DFT results

Ti2MnTe6 in C2/m, sheet, 1 layer
functional: r2SCAN+rVV10
mean distance to the nearest neighbour: 2.729 Å
height between the outermost atoms: 3.490 Å
lattice constant a: 3.784 Å
lattice constant b: 19.57 Å

Rh2NiInC (rhodium nickel indium carbide) in P4/mmm, #123, neutral In vacancy defect (Vac_In), 30-atom host supercell
functional: PBEsol
density of states within about 0.4 eV of the Fermi level: 0.488 states/eV per atom

LuMoO4Cl in P-1, #2, (001)-oriented surface, 13.0-Å-thick slab
functional: r2SCAN+SOC
surface energy: 0.42 J/m²

Sr2ZnO2I2 in I4/mmm
functional: r2SCAN+D3(BJ)
energy of formation: -2.30 eV per atom

Hf2PtSe4Te2, sheet
functional: r2SCAN
lattice constant a: 3.833 Å
lattice constant b: 19.36 Å
height between the outermost atoms: 3.440 Å

intermetallic Sc3Ir2Co in P-3m1, #164, Zr substitutional on Sc (Zr_Sc) (next to 1 Co and 7 Ir), doped with 5.56% zirconium
functional: r2SCAN
density of states within about 0.4 eV of the Fermi level: 0.294 states/eV per atom
largest spin moment on one atom: 1.326 μB

Sr2Ca6Ir in Fm-3m, La substituting for Ca, 1 in 24
functional: PBEsol
density of states within about 0.4 eV of the Fermi level: 0.913 states/eV per atom

intermetallic PtAu2Cu4 in I4/mmm, #139, neutral Cu self-interstitial (Cu_i), 28-atom host supercell
functional: r2SCAN
density of states within about 0.4 eV of the Fermi level: 0.307 states/eV per atom

HfMo2O8 (hafnium molybdate) in P-3m1, #164, two-dimensional (2D) nanosheet, 2L
functional: LDA
ionization potential: 9.09 eV

CuAl2Se4 (copper aluminum selenide) in I-42m, #121
functional: LDA
density of states within about 0.2 eV of the Fermi level: 0.568 states/eV per atom

Ca4OCl6 in P63mc, S substituting for O, 1 in 4
functional: r2SCAN+D3(BJ)
substitution energy: 3.25 eV

KCr5S8 (potassium chromium sulfide) in C2/m, #12, neutral S vacancy defect (Vac_S) (site 1 of 4), 28-atom host supercell
functional: r2SCAN
remark: not the ground state
computed widest gap near the Fermi level: 0.537 eV
computed gap between filled and empty levels: 0.042 eV

TaSi2C3 in Cmc21, #36, (110)-oriented surface, 14.7-Å-thick slab
functional: WC
density of states within about 0.2 eV of the Fermi level: 0.332 states/eV per atom

cubic strontium germanate, Zr substitutional on Sr (Zr_Sr), 1 out of 8
functional: r2SCAN
substitution energy: 2.02 eV

hexagonal silver nickelate in P63/mmc, #194
functional: r2SCAN+rVV10
remark: doubtful: the cell's symmetry or starting geometry may have kept it from a lower structure
density of states within about 0.4 eV of the Fermi level: 0.397 states/eV per atom
largest spin moment on one atom: 1.002 μB
observed: AgNiO2 (2H delafossite, charge-ordered tripled cell, P6322): ordered moment = 1.552 μB (for Ni, 4 K, neutron powder diffraction)

rock-salt KCl in Fm-3m, neutral K vacancy, 32-atom cell, K-rich
functional: PET-OMat-S (machine-learned potential)
defect formation energy: 3.31 eV

θ-MnN in I4/mmm, Cu substituting for Mn, 1 in 16
functional: MACE-MPA-0 (machine-learned potential)
remark: doubtful
substitution energy: 1.93 eV

intermetallic CuIn2 in I41/acd, #142, neutral In vacancy defect (Vac_In) (11-fold site), 24-atom host supercell
functional: SOGGA
density of states within about 0.4 eV of the Fermi level: 0.340 states/eV per atom

intermetallic Ta2Co3Cu3 in Cm, #8
functional: PBEsol
bulk modulus: 229 GPa

intermetallic NbPd8, (100)-oriented slab, t_film ≈ 8 Å, surface ∥ parent {110}_cubic, outermost Pd → Ni
functional: PBEsol
computed band gap: 0.00 eV

beta-magnesium molybdate in C2/m, #12, Ga substitutional on Mg (Ga_Mg) (site 2 of 2), doped with 25% gallium
functional: r2SCAN
lattice constant a: 10.17 Å
lattice constant b: 9.189 Å
lattice constant c: 7.070 Å
mean distance from the doped site to its 6 nearest neighbours: 1.999 Å
change in volume per atom: -2.169 %

La2CoAg in P21/m, (010) surface, 6.7 Å film
functional: r2SCAN+rVV10
density of states within about 0.2 eV of the Fermi level: 0.673 states/eV per atom

FeIr2 in C2/c, neutral Ir vacancy (next to 4 Fe and 8 Ir), 48-atom cell, Fe-rich
functional: r2SCAN+rVV10
remark: doubtful: it includes the strain energy of another functional's geometry
defect formation energy: 1.92 eV

CaYSeS in R3m, #160, (11-20)-oriented surface, 5.9-Å-thick slab
functional: HSE06
work function: 2.29 eV

intermetallic MgFe2 in Fd-3m, #227
functional: PBEsol
density of states within about 0.4 eV of the Fermi level: 0.982 states/eV per atom
spin polarisation near the Fermi level: -17.30 %
largest spin moment on one atom: 1.652 μB

MgYSn2 in I4/mmm, (100) surface, 9.0 Å film
functional: HSE06
remark: doubtful
density of states within about 0.2 eV of the Fermi level: 0.461 states/eV per atom

Rh2In2Sn in P4/mbm, (100) surface, 10.6 Å film
functional: v2-sregTM
computed band gap: 0.00 eV

ZrTaCoNi3 in R3m
functional: PET-OMat-S (machine-learned potential)
volume: 13.4 Å³ per atom

In7AlP8 in Fmm2, neutral Li interstitial, 32-atom cell, from the pure elements
functional: PET-OMat-S+D3(BJ) (machine-learned potential)
defect formation energy: -0.72 eV

Rb2Au2SeTe in Amm2, #38, (010)-oriented surface, 7.0-Å-thick slab
functional: PBEsol
remark: doubtful: the cells may differ in a second way, such as a distortion that only some of them made, so their differences needn't come from the stated change
surface energy: 0.14 J/m²

AlB2As3 in P3m1, Si substituting for As (next to 3 Al and 1 B), 1 in 27
functional: PBE0
remark: doubtful
net spin moment of the cell: 0.000 μB
largest spin moment on one atom: 0.000 μB

In6Al2Sb5PAs2 in Imm2, #44
functional: SCAN0
remark: doubtful: it includes the strain energy of another functional's geometry
energy of mixing from In3AlP3As and In3AlSb3As in the Amm2 structure: 22.01 meV/atom